{"compound": "Sc", "space_group": "Im-3m", "method": "PET-MAD-S 1.6 (machine-learned potential)", "V/N [Å³/atom]": 25.2, "expt.": "Sc (P63/mmc): volume 24.97 Å³/atom (diffraction)"}
{"compound": "beta-tin nitride", "method": "LDA", "remark": "without LO-TO splitting", "maximum zone-center phonon frequency (no LO-TO splitting) [cm-1]": 777}
{"compound": "CrMnSe₂", "space_group": "P3̄m1", "system": "at 10 GPa", "method": "PBE", "remark": "not the ground state", "computed band gap [eV]": 0.00}
{"compound": "Cr₃Si (trichromium silicide)", "space_group": "Fm3̄m", "system": "+3% biaxial strain in the (110) plane", "method": "PBEsol", "remark": "doubtful", "D(E) averaged from about 0.2 eV below to about 0.2 eV above E_F [states/eV per atom]": 0.839, "Fermi velocity averaged over the Fermi surface [10⁵ m/s]": 2.504, "spin polarization ratio near the Fermi energy [%]": -13.04, "highest spin moment of any atom [μ_B]": 0.992, "energy difference ΔE with respect to the unstrained lattice [meV per atom]": 21.63, "direction-averaged in-plane stress σ_ip (positive for tension) [GPa]": 9.954}